Calculated properties

Heusler TiRu₂Al in Fm3̄m, cubic; r2SCAN+SOC; volume per atom: 14 Å^3/atom
CuAl₃ in P2₁/m, monoclinic; EAM (force field); volume per atom: 16 Å^3/atom
chalcopyrite CuAlS₂; PBEsol; volume per atom: 18 Å^3/atom; vs experiment: volume = 18.57 Å³/atom (diffraction)
Cu₂O₃ in Fdd2, orthorhombic; PET-OMAD-S (machine-learned potential); volume per atom: 10 Å^3/atom
HfZr₂Co₃Zn₃In₃ in Imm2, orthorhombic; PBEsol; volume per atom: 16 Å^3/atom
TaWV2S8 in Pmm2, +0.8% biaxial strain in the (010) plane; HSE06+D3(BJ); volume per atom: 17 Å^3/atom
Co₂PtNiAlSi in I2₁2₁2₁, orthorhombic, -1.5% equibiaxial strain in (100); SG4; volume per atom: 13 Å^3/atom
Re₂S₂TeSe in Imm2, orthorhombic; PBEsol; volume per atom: 20 Å^3/atom
GaAlSb₂ in I4̄2d, tetragonal; LDA; volume per atom: 28 Å^3/atom
BaNi₂Ti₂O₇ in I4/mmm, tetragonal; PBEsol (remark: not the ground state); volume per atom: 11 Å^3/atom
O in P4₂/mnm, tetragonal, at 1.5 GPa; HSE06+D3 (remark: doubtful: two programs disagree under rVV10); volume per atom: 16 Å^3/atom
In₂Al₂AsSb₃ in Pmm2, orthorhombic; r2SCAN; volume per atom: 30 Å^3/atom
BaNbAuAs₂ in I4̄m2, tetragonal; MACE-MPA-0 (machine-learned potential); volume per atom: 25 Å^3/atom
AuAlSeS in P1̄, triclinic; r2SCAN; volume per atom: 21 Å^3/atom
ScTlSe2 in P63/mmc; PET-OMAD-S (machine-learned potential); volume per atom: 25 Å^3/atom
NiFe₃ in Pmmm, orthorhombic; PBEsol (remark: doubtful); volume per atom: 10 Å^3/atom